When InAl2As3 (No. 119) is calculated with HSE, the calculated band gap Eg is 1.90 eV.
When TiAgCuRu (No. 99) is calculated with GGA-PBEsol, the stiffness matrix element C13 is 121.0 GPa, the stiffness matrix element C33 is 248.3 GPa, the stiffness matrix element C44 is 70.18 GPa, the Drude plasma energy ħω_p averaged over directions is 3.315 eV, the intraband plasma frequency ωp (E ∥ ab) is 3.120 eV and the unscreened plasma frequency along c is 3.674 eV.
When Pd2Ag3 (No. 164) is calculated with GGA-PBEsol, the volume per atom is 17.8 Å³ per atom.
When WC-type ZrTe is calculated with r²SCAN, the length of lattice vector a is 3.806 Å, the c-axis length is 3.868 Å, the density is 7.487 g cm⁻³, the average nearest-neighbor distance is 2.927 Å, the minimum distance from Te to its nearest neighbors is 2.927 Å and the distance from Te to its farthest first-shell neighbor is 2.927 Å. In experiments on it, a = 3.763, c = 3.862 Å (diffraction).
When Mo (Im-3m) is calculated with AM05, the electronic DOS in a window of about ±0.2 eV centered on the Fermi energy is 0.617 states/eV per atom, the ⟨vF⟩ is 8.077 10⁵ m/s, the Drude plasma energy ħω_p averaged over directions is 8.830 eV and the directionally averaged resistivity–mean free path product is 5.878 10⁻¹⁶ Ω m². In experiments on it, the plasma energy is 5.78 eV (from infrared Drude fit, optical). In experiments on Mo (Im-3m), the product of resistivity and mean free path is 6.2 10⁻¹⁶ Ω m² (film, 295 K, by Fuchs' model, Fuchs-Sondheimer fit of resistivity against thickness).
We ran GGA-PBEsol on Zr3CN2 (No. 139) and found that its calculated band gap Eg is 0.00 eV.
When TiMoSiC (No. 186) is calculated with MACE-MPA-0 (machine-learned potential), the bulk modulus K is 166 GPa.
We ran GGA-PBEsol on rock-salt YS (No. 225) (at 1.5 GPa) and found that its length of lattice vector a is 5.432 Å, its density is 5.012 g cm⁻³, its average nearest-neighbor distance is 2.716 Å, its minimum distance from S to its nearest neighbors is 2.716 Å, its distance from S to its farthest first-shell neighbor is 2.716 Å and its dilatation ΔV/V is -1.386 %. In the lab, YS (NaCl structure, Fm-3m) at ambient pressure shows a = 5.5 Å. In the lab, YS (cubic, Fm-3m) at ambient pressure shows a density of 4.92 g/cm³.
When 2H-Ag is calculated with GGA-PBEsol, the stiffness matrix element C13 is 80.76 GPa, the stiffness matrix element C33 is 195.7 GPa, the stiffness matrix element C44 is 31.23 GPa, the Poisson's ratio (Voigt–Reuss–Hill average) is 0.362, the polycrystalline longitudinal elastic wave velocity vl is 3.910 km/s and the transverse sound velocity vt of the polycrystalline aggregate is 1.818 km/s. As measured, Ag (Fm-3m) has a longitudinal speed of sound of 3.65 km/s (isotropic) and a transverse speed of sound of 1.6 km/s (0.99 fine). As measured, Ag (fcc, Fm-3m) has a Poisson's ratio of 0.37.
When hcp Zr is calculated with EAM (force field), the bulk modulus K is 97 GPa. Experiment gives it a bulk modulus of 89.24 GPa (298 K).
When Ge2Si (No. 141) (+1% biaxial strain in the (001) plane) is calculated with optB86b-vdW, the volume per atom is 22.8 Å³ per atom.
When rock-salt LiF (-2% biaxial strain in the (111) plane) is calculated with PET-MAD-S 1.6 (machine-learned potential), the strain energy is 3.582 meV atom⁻¹ and the average of the two in-plane principal stresses (tension taken as positive) is -3.713 GPa.
We ran GGA-PBEsol on zinc-blende ZnS (No. 216) (at 6 GPa) and found that its stiffness matrix element C44 is 48.00 GPa, its Poisson's ratio (Voigt–Reuss–Hill average) is 0.358, its polycrystalline longitudinal elastic wave velocity vl is 5.768 km/s, its transverse sound velocity vt of the polycrystalline aggregate is 2.715 km/s and its θD from elastic constants is 347.4 K. Measurements on ZnS (F-43m) at ambient pressure find a Poisson's ratio of 0.28 (Cleartran grade). Measurements on ZnS (cubic, F-43m) at ambient pressure find a Debye temperature of 315 K (300 K). Measurements on ZnS (sphalerite, F-43m) at ambient pressure find a longitudinal speed of sound of 5.31 km/s and a transverse speed of sound of 2.56 km/s. Measurements on ZnS (β, F-43m) at ambient pressure find a C44 of 46.13 GPa (single crystal).
When cubic BaF2 (-1.5% uniaxial strain along [110]) is calculated with GGA-PBE, the average electron effective mass is 0.48 m_0.
When In2AlAs3 (No. 156) (on the lattice of In2AlSb3) is calculated with DFT-LDA, the calculated band gap Eg is 0.00 eV.
We ran GGA-PBEsol on ordered Hf0.5Ti0.5N (No. 187) and found that its stiffness matrix element C13 is 126.0 GPa, its stiffness matrix element C33 is 610.8 GPa, its stiffness matrix element C44 is 109.8 GPa, its Drude plasma energy ħω_p averaged over directions is 4.345 eV, its intraband plasma frequency ωp (E ∥ ab) is 3.398 eV and its unscreened plasma frequency along c is 5.791 eV.